formula & space group & system & theory & calculated E_g^dir [eV] & lab value \\
\hline
Na2HOCl & P4mm & - & evGW0@r2SCAN & 7.784 & - \\
10H-SiC & P3m1 & P = 4 GPa & HSEsol & 4.083 & SiC (3C, F-43m) at ambient pressure: smallest direct gap = 5.8 eV (X5v-X1c critical point transition, assigned with band calculation, reflectivity) \\
Ag2CdGeSe2Te2 & C2 & [010] axis strained by +1%, remaining dimensions unchanged & HSE06 hybrid DFT & 0.710 & - \\
Hf3S5Se & Cm & - & HSEsol & 1.740 & Hf3S5Se (alloy, P-3m1): band gap = 1.73 eV (300 K, optical absorption edge) \\